Formula; Space group; Functional; Result; measured
CsAuO; I4/mmm; r²SCAN+rVV10; "crystal density 7.35 g/cm^3; formation energy ΔEcp relative to the most competing phases -48 meV per atom; cohesive energy 3.43 eV per atom"; CsAuO (tetragonal, KAgO type, I-4): density 7.26 g/cm³ (directly measured density)
tellurium(IV) oxide (TeO2); Pnma; hybrid DFT (HSE06); calculated min. direct gap 4.43 eV; TeO2 (alpha-TeO2 (paratellurite), P41212): smallest direct gap 3.79 eV (powder, diffuse reflectance spectroscopy)